First-principles data

CuAu-ordered Ga2SbAs, +1.6% isotropic strain within the (100) plane by DFT (PBEsol) → lowest Γ-point phonon frequency excluding acoustic modes (imaginary reported as negative) 61.08 1/cm
AlGaInP3 in No. 25 by PET-OMat-S (machine-learned potential) → lowest Γ-point phonon frequency excluding acoustic modes (imaginary reported as negative) 53.67 1/cm
sodium bismuth titanate in No. 99, +1.5% biaxial (001) strain at constant perpendicular cell length by DFT (LDA) → lowest Γ-point phonon frequency excluding acoustic modes (imaginary reported as negative) 47.91 1/cm, direction-averaged optical dielectric constant 6.042, direction-averaged n(0) 2.458, birefringence Δn (ne − no) -0.080 [measured: NaBiTi2O6 (alloy, R3c): refractive index 2.321 (film, transmission fringes)]
magnesium silicon phosphide in No. 156 by DFT (PBEsol) → lowest Γ-point phonon frequency excluding acoustic modes (imaginary reported as negative) 65.54 1/cm
AlNb in No. 123 by DFT (PBE) → lowest Γ-point phonon frequency excluding acoustic modes (imaginary reported as negative) 219.0 1/cm
hexagonal close-packed titanium by rev-vdW-DF2 → lowest Γ-point phonon frequency excluding acoustic modes (imaginary reported as negative) 110.2 1/cm
BAs in P63/mmc, +1% biaxial strain in the (0001) plane, other dimensions held by GFN1-xTB (tight binding) → lowest Γ-point phonon frequency excluding acoustic modes (imaginary reported as negative) -188.0 1/cm
marcasite-type ruthenium diantimonide, +0.75% isotropic strain within the (100) plane by DFT (PBEsol) → lowest Γ-point phonon frequency excluding acoustic modes (imaginary reported as negative) 88.63 1/cm
hexagonal lanthanum chloride, +3.6% isotropic strain within the (0001) plane by DFT (PBE) → lowest Γ-point phonon frequency excluding acoustic modes (imaginary reported as negative) 75.01 1/cm, direction-averaged optical dielectric constant 3.609, direction-averaged n(0) 1.900, birefringence Δn (ne − no) 0.114 [measured: unstrained LaCl3 (P63/m): refractive index 1.9 (at 335 nm, at emission peak wavelength); unstrained LaCl3 (hexagonal, P63/m): electronic permittivity 3.71 (single crystal, along c, IR reststrahlen reflection fit)]
rorisite (CaFCl) in No. 129 by DFT (PBEsol) → lowest Γ-point phonon frequency excluding acoustic modes (imaginary reported as negative) 140.6 1/cm, direction-averaged optical dielectric constant 3.150, direction-averaged n(0) 1.775, birefringence Δn (ne − no) -0.031 [measured: refractive index 1.668 (at 589 nm, in the basal plane)]
t-zirconia, under 6 GPa pressure by DFT (PBE) → lowest Γ-point phonon frequency excluding acoustic modes (imaginary reported as negative) 115.3 1/cm, direction-averaged optical dielectric constant 5.524, direction-averaged n(0) 2.350, birefringence Δn (ne − no) -0.131 [measured: ZrO2 (phase not stated) at ambient pressure: size of the birefringence 0.07; ZrO2 (tetragonal, P42/nmc): refractive index 2.05 (film, visible region, approximate); ZrO2 (tetragonal, P42/nmc) at ambient pressure: electronic permittivity 4.9 (orientation average)]
Si2GeSn in No. 115, +0.5% isotropic strain within the (110) plane by DFT (PBEsol) → lowest Γ-point phonon frequency excluding acoustic modes (imaginary reported as negative) 71.74 1/cm
Pb2AsVO6 in No. 38 by SevenNet-0 (machine-learned potential) (remark: doubtful: it relaxed to a cell whose proportions differ from the given one's by over 8%) → lowest Γ-point phonon frequency excluding acoustic modes (imaginary reported as negative) -110.1 1/cm
sodium lanthanum titanate in No. 225 by MACE-MPA-0 (machine-learned potential) → lowest Γ-point phonon frequency excluding acoustic modes (imaginary reported as negative) -178.3 1/cm
Mg2SSe in P4/mmm, +0.75% uniaxial strain along [110] by MACE-MPA-0 (machine-learned potential) → lowest Γ-point phonon frequency excluding acoustic modes (imaginary reported as negative) 84.74 1/cm
MoW2 in No. 164, +3% isotropic strain within the (0001) plane by PET-MAD-S 1.6 (machine-learned potential) → lowest Γ-point phonon frequency excluding acoustic modes (imaginary reported as negative) 148.5 1/cm